First-principles data

Sn2Ge2Se3Te (Pm, no. 6); rev-vdW-DF2; volume: 26.8 Å³ per atom
zincblende CdS, +1.5% equibiaxial strain in (111); PET-MAD-S 1.6+D3(BJ) (machine-learned potential); volume: 25.3 Å³ per atom [measured: unstrained CdS (F-43m): volume 24.81 Å³/atom (diffraction)]
WMo2ReS8 (Imm2, no. 44); PBE+D3(BJ); volume: 17.2 Å³ per atom
NaSbS3 (R3c, no. 161); DFT (PBEsol); volume: 22.4 Å³ per atom
WPI (P-6m2, no. 187); PBE+D3(BJ); volume: 19.5 Å³ per atom
zincblende GaBi, ε_[001] = -1.6%, uniaxial; DFT (PBEsol); volume: 31.6 Å³ per atom
TaSbO5 (Cmcm, no. 63); PET-MAD-S 1.6 (machine-learned potential); volume: 18.1 Å³ per atom
TiAs (P63/mmc, no. 194), ε_[1-100] = -0.5%, uniaxial; DFT (PBE); volume: 17.4 Å³ per atom